PBE+U run on F9Fe2Sr2 (P2_1, monoclinic) finished: highest spin magnetic moment among all atomic sites = 4.410 μ_B
AM05+U run on lithium chromium oxide (C2/m, monoclinic) finished: highest spin magnetic moment among all atomic sites = 2.842 μ_B; vs experiment: LiCrO2 (R-3m): ordered moment 2.68 μB (for Cr, neutron diffraction)
DFT (PBE) run on B2Co8LaY (P6/mmm, hexagonal) finished: highest spin magnetic moment among all atomic sites = 1.600 μ_B
PBE+U run on AuCrO4Si (Pnma, orthorhombic) finished: highest spin magnetic moment among all atomic sites = 2.950 μ_B